| Crystal | Space group | Case | measured | Theory | Remark | Result |
|---|---|---|---|---|---|---|
| Ir<sub>2</sub>NiPt<sub>2</sub> intermetallic | No. 166 | - | - | LDA | - | DOS within ~0.2 eV of E<sub>F</sub> 1.419 states/eV per atom; electron spin polarization in an energy window around E<sub>F</sub> -17.91 %; largest local spin magnetic moment μ<sub>spin</sub> 0.395 μ_B |
| SmRh<sub>3</sub>C (samarium rhodium carbide) | No. 221 | - | - | PBEsol | - | average volume per atom 14.3 Å³/atom |
| Zn<sub>2</sub>CdSe<sub>2</sub>S | No. 9 | - | - | PET-MAD-S 1.6 (machine-learned potential) | - | incompressibility 60 GPa |
| hexagonal delafossite CuScO<sub>2</sub> | - | under 7.5 GPa | CuScO2 (3-layer polytype, R-3m) at ambient pressure: optical gap = 3.88 eV (powder, UV-vis absorption spectra) | r2SCAN | - | computed smallest valence-to-conduction band gap at the same k-point 2.592 eV |
| CaY<sub>3</sub>Pt<sub>4</sub>Mg<sub>2</sub> intermetallic | No. 5 | - | - | LDA | - | DOS within ~0.2 eV of E<sub>F</sub> 0.617 states/eV per atom |
| KAlTe<sub>2</sub> (potassium aluminum telluride) | No. 15 | - | - | SevenNet-l3i5 (machine-learned potential) | - | E<sub>f</sub> -0.83 eV per atom |
| CsNaHgS<sub>2</sub> (cesium sodium mercury sulfide) | No. 119 | - | - | LDA+U | doubtful | ε<sub>∞</sub> (isotropic average) 6.141; long-wavelength index of refraction (isotropic average) 2.478 |
| ScInN<sub>2</sub> (scandium indium nitride) | No. 129 | - | - | PBEsol | - | electron effective mass m* 0.30 m_e |
| KClF2 | P63/mmc | - | - | r2SCAN | - | E<sub>f</sub> -1.82 eV per atom |
| AuPdIn intermetallic | No. 12 | - | - | AM05 | doubtful: it includes the strain energy of another functional's geometry | E<sub>f</sub> -0.35 eV per atom |
| AlBiO<sub>2</sub> (aluminum bismuth oxide) | No. 12 | - | - | SCAN+rVV10 | - | DOS within ~0.4 eV of E<sub>F</sub> 0.134 states/eV per atom |
| Zn<sub>5</sub>NiV<sub>4</sub>O<sub>16</sub> (zinc nickel vanadium oxide) | No. 12 | - | - | LDA+U | - | net magnetization 0.08 μB/atom |
| Ga<sub>2</sub>In<sub>4</sub>P<sub>3</sub>Sb<sub>3</sub> | No. 25 | - | - | PBEsol | - | E<sub>f</sub> -0.12 eV per atom |
| TlAl3P4 | P3m1 | - | - | rSCAN | doubtful: it includes the strain energy of another functional's geometry | E<sub>f</sub> -0.51 eV per atom |
| Mg<sub>2</sub>Sc<sub>2</sub>Ag<sub>3</sub> intermetallic | No. 166 | lattice fixed to that of Mg<sub>2</sub>Sc<sub>2</sub>Pt<sub>3</sub> | - | r2SCAN | - | mean nearest-neighbour distance 2.686 angstrom; d<sub>avg</sub> (Ag site to first-shell neighbours) 2.916 angstrom |
| LiPbBr<sub>3</sub> (lithium lead bromide) | No. 11 | - | - | PBEsol | - | electron effective mass m* 0.54 m_e |
| ZrS<sub>2</sub> (zirconium(IV) sulfide) | No. 12 | - | ZrS2 (C6, P-3m1): band gap = 1.68 eV (indirect) | HSE06 | - | computed band gap 1.82 eV |
| ilmenite-type MnZnO<sub>3</sub> | - | - | - | PBEsol+SOC | - | computed band gap 1.11 eV |
| L21 FeCo<sub>2</sub>Si | - | under uniaxial strain of -3.6% in the [001] direction | - | HSE06 | - | computed band gap 0.00 eV |
| RhNiP (rhodium nickel phosphide) | No. 216 | lattice fixed to that of CuNiP | - | WC | - | DOS within ~0.2 eV of E<sub>F</sub> 0.501 states/eV per atom; Fermi-surface average of v<sub>F</sub> 4.658 10⁵ m/s; largest local spin magnetic moment μ<sub>spin</sub> 0.000 μ_B |
| anti-Ruddlesden–Popper Ca4As2O | I4/mmm | on the lattice of Ca4P2O | - | LAK | - | computed band gap 1.63 eV |
| AlGa<sub>2</sub>N<sub>2</sub>Sb | No. 8 | - | - | PBEsol | - | DOS within ~0.4 eV of E<sub>F</sub> 0.192 states/eV per atom; largest normal-mode wavenumber at the simulation cell's Brillouin-zone center 594.6 cm⁻¹ |
| CaRu2C2 | Fddd | - | - | PBEsol | - | DOS within ~0.2 eV of E<sub>F</sub> 0.196 states/eV per atom; G<sub>VRH</sub> 65.89 GPa; E<sub>VRH</sub> 178.8 GPa; VRH Poisson's ratio 0.357; isotropic aggregate V<sub>P</sub> 6.656 km/s; aggregate shear-wave velocity V<sub>S</sub> 3.140 km/s |
| CrLi<sub>2</sub>OBr<sub>5</sub> | No. 8 | - | - | r2SCAN+rVV10 | - | computed band gap 1.07 eV |